crystal & space group & case & functional & remark & result & lab value \\
\hline
ScAl$_{2}$BN$_{4}$ & Pm, No. 6 & - & GGA-PBEsol & - & mean electronic relative permittivity 5.796; long-wavelength refractive index (mean over directions) 2.408 & - \\
Y2C3N6 & C2/m & - & r²SCAN & - & mean electronic relative permittivity 4.208; long-wavelength refractive index (mean over directions) 2.051 & - \\
K$_{2}$SnPbF$_{6}$ & Pm, No. 6 & - & EV93 & - & mean electronic relative permittivity 2.508; long-wavelength refractive index (mean over directions) 1.584 & - \\
CsKAsH & P3m1 & - & GGA-PBEsol & doubtful & mean electronic relative permittivity 5.010; long-wavelength refractive index (mean over directions) 2.238 & - \\
Mg$_{3}$HgO$_{4}$ & C2/m, No. 12 & - & GGA-PBEsol & doubtful & mean electronic relative permittivity 4.712; mean lattice thermal conductivity at 300 K 3.815 W/(m K); mean lattice thermal conductivity at 300 K with a single isotope of each element 3.845 W/(m K); long-wavelength refractive index (mean over directions) 2.171 & - \\
CsK2Cu3As2 & R-3m & at 8 GPa & r²SCAN & doubtful & mean electronic relative permittivity 9.018; long-wavelength refractive index (mean over directions) 3.003 & - \\
CsH$_{2}$N & P1, No. 1 & - & DFT-LDA & - & mean electronic relative permittivity 2.926; long-wavelength refractive index (mean over directions) 1.711 & - \\
Ca$_{2}$SiSe$_{2}$S$_{2}$ & Cc, No. 9 & - & r²SCAN+D3(BJ) & - & mean electronic relative permittivity 4.994; long-wavelength refractive index (mean over directions) 2.235 & - \\
Cs$_{3}$RbAu$_{2}$P$_{2}$ & Pm, No. 6 & -1.5% biaxial strain in the (001) plane & r²SCAN & doubtful & mean electronic relative permittivity 6.219; long-wavelength refractive index (mean over directions) 2.494 & - \\
Ba$_{6}$MgZnO$_{8}$ & R32, No. 155 & - & GGA-PBEsol & - & mean electronic relative permittivity 4.347; long-wavelength refractive index (mean over directions) 2.085; birefringence (extraordinary less ordinary index) 0.013 & - \\
Rb$_{5}$NaSOTe & P4mm, No. 99 & - & AM05 & doubtful & mean electronic relative permittivity 3.194; long-wavelength refractive index (mean over directions) 1.787 & - \\
CsKAuAs & P2$_{1}$/m, No. 11 & at 2 GPa & GGA-PBEsol & doubtful & mean electronic relative permittivity 8.259; long-wavelength refractive index (mean over directions) 2.874 & - \\
Mg2Cd2HgTe5 & Imm2 & -0.8% biaxial strain in the (100) plane & GGA-PBEsol & doubtful & mean electronic relative permittivity 8.098; long-wavelength refractive index (mean over directions) 2.846 & - \\
ScTaO$_{4}$ & Cmmm, No. 65 & - & GGA-PBEsol & - & mean electronic relative permittivity 5.305; long-wavelength refractive index (mean over directions) 2.303 & - \\
CN & Pnnm & - & AM05 & - & mean electronic relative permittivity 5.279; long-wavelength refractive index (mean over directions) 2.298 & CN (Pbca): refractive index = 1.462 (film, at 670 nm, 100 K, two-laser interferometry) \\
RbNaMgO$_{2}$ & C2/c, No. 15 & - & r²SCAN+D3(BJ) & - & mean electronic relative permittivity 2.836; long-wavelength refractive index (mean over directions) 1.684 & - \\
Pb$_{2}$SnCdSe$_{4}$ & Pm, No. 6 & on the lattice of Pb2SnZnSe4 & GGA-PBEsol & doubtful & mean electronic relative permittivity 11.17; long-wavelength refractive index (mean over directions) 3.342 & - \\
Zn$_{3}$Se$_{2}$Te & Imm2, No. 44 & +1.5% biaxial strain in the (001) plane & GGA-PBEsol & doubtful & mean electronic relative permittivity 8.145; long-wavelength refractive index (mean over directions) 2.854 & - \\
LiAgS & Cmme, No. 67 & - & r²SCAN+D3(BJ)-ATM & - & mean electronic relative permittivity 5.318; long-wavelength refractive index (mean over directions) 2.306 & - \\
Ga$_{2}$Te$_{5}$ & I4/m, No. 87 & +1.2% uniaxial strain along [001] & r²SCAN+D4 & - & mean electronic relative permittivity 12.05; long-wavelength refractive index (mean over directions) 3.471 & - \\
RbKPb2S3 & Cm & - & GGA-PBEsol & - & mean electronic relative permittivity 6.363; long-wavelength refractive index (mean over directions) 2.523 & - \\
TiSn$_{2}$O$_{6}$ & P-31m, No. 162 & on the lattice of ZrSn2O6 & GGA-PBEsol & - & mean electronic relative permittivity 6.373; long-wavelength refractive index (mean over directions) 2.524; birefringence (extraordinary less ordinary index) 0.076 & - \\
monoclinic O$_8$P$_2$SrTi & C2/m & lattice fixed to that of SrHfP$_2$O$_8$ & GGA-PBEsol & - & mean electronic relative permittivity 3.564; long-wavelength refractive index (mean over directions) 1.888 & - \\
SnSiGe$_{4}$N$_{8}$ & Pm, No. 6 & - & GGA-PBEsol & - & mean electronic relative permittivity 5.372; long-wavelength refractive index (mean over directions) 2.318 & - \\
Cs2Rb2I3Br & Cm & - & GGA-PBEsol & - & mean electronic relative permittivity 2.842; long-wavelength refractive index (mean over directions) 1.686 & - \\
Mg$_{3}$HfTi$_{2}$N$_{6}$ & C2/m, No. 12 & - & DFT-LDA & doubtful & mean electronic relative permittivity 10.75; long-wavelength refractive index (mean over directions) 3.279 & - \\
Ba$_{4}$Hf$_{3}$TiO$_{12}$ & Amm2, No. 38 & - & AK13 & - & mean electronic relative permittivity 4.348; long-wavelength refractive index (mean over directions) 2.085 & - \\
ZnCN$_{2}$ & R-3m, No. 166 & - & GGA-PBEsol & - & mean electronic relative permittivity 4.975; mean lattice thermal conductivity at 300 K 5.018 W/(m K); lattice thermal conductivity across the c axis at 300 K 4.189 W/(m K); lattice thermal conductivity along the c axis at 300 K 6.674 W/(m K); mean lattice thermal conductivity at 300 K with a single isotope of each element 5.051 W/(m K); long-wavelength refractive index (mean over directions) 2.230 & - \\
Cu$_{2}$InScSe$_{3}$S & P1, No. 1 & - & r²SCAN & doubtful & mean electronic relative permittivity 8.463; long-wavelength refractive index (mean over directions) 2.909 & - \\
Al5P2Sb3 & C2 & - & GGA-PBEsol & doubtful & mean electronic relative permittivity 10.86; long-wavelength refractive index (mean over directions) 3.295 & - \\
Mg$_{4}$SiGeO$_{8}$ & P3m1, No. 156 & - & DFT-LDA & - & mean electronic relative permittivity 2.973; long-wavelength refractive index (mean over directions) 1.724; birefringence (extraordinary less ordinary index) 0.043 & - \\
Mg2Zn2Se3S & Pc & - & r²SCAN & - & mean electronic relative permittivity 4.982; long-wavelength refractive index (mean over directions) 2.232 & - \\